Simulation summary

According to DFT (r2SCAN), ZrHfGeP (#160) has a calculated band gap of 0.00 eV. At the mTASK level, AlIn<sub>2</sub>PSb<sub>2</sub> (#8) shows a directional harmonic mean hole mass ⟨1/m<sub>h</sub>*⟩⁻¹ of 0.172 m_0. At the PBEsol0 level, α-trigermanium tetranitride ([11-20] axis strained uniaxially by +1.2%) shows a calculated band gap of 4.42 eV. In the lab, unstrained NbSe2 (2H, P63/mmc) shows a band gap of 0 eV (a metal, no gap). According to r2SCAN+D3(BJ), 1T-niobium(IV) selenide (under +1.8% shear between [11-20] and [0001]) has a calculated band gap of 0.00 eV. At the hybrid DFT (HSE06) level, BaAgAuS2 (Cmme) shows a cell volume per atom of 23.5 Å3/atom. Experiment gives SiO2 (amorphous, fused quartz) at ambient pressure a bulk modulus of 36.4 GPa (ultrasonic). At the DFT (r2SCAN) level, silicon(IV) oxide (#20) (at 6 gigapascals) shows a bulk modulus B<sub>0</sub> of 53 GPa. At the TASK level, Zn<sub>2</sub>Hg<sub>2</sub>MgSe<sub>5</sub> (#119) shows a directional harmonic mean hole mass ⟨1/m<sub>h</sub>*⟩⁻¹ of 0.321 m_0. According to SCAN+rVV10, Al<sub>3</sub>ZnSc<sub>2</sub> (#166) has a density of states N(E) averaged over approximately E<sub>F</sub> ± 0.2 eV of 0.656 states/eV per atom. In the lab, unstrained BP (F-43m) shows a volume of 11.68 Å³/atom (diffraction). According to GFN1-xTB (tight binding), wurtzite boron monophosphide ((0001) biaxial strain, ε = -3%) has a cell volume per atom of 11.4 Å3/atom. According to DFT (PBEsol), BiTi<sub>2</sub>Zr<sub>2</sub>Sb (#107) has a cell volume per atom of 20.6 Å3/atom. According to MS0, KCsH<sub>2</sub>I<sub>4</sub> (#97) has a cell volume per atom of 40.3 Å3/atom. According to rVV10, Pd<sub>3</sub>TeS<sub>4</sub>Se (#146) has a stiffness matrix element C33 of 59.88 GPa, a stiffness matrix element C44 of 19.78 GPa, a maximum phonon frequency at Γ (simulation cell) of 270.6 cm-1 and a ν<sub>VRH</sub> of 0.311.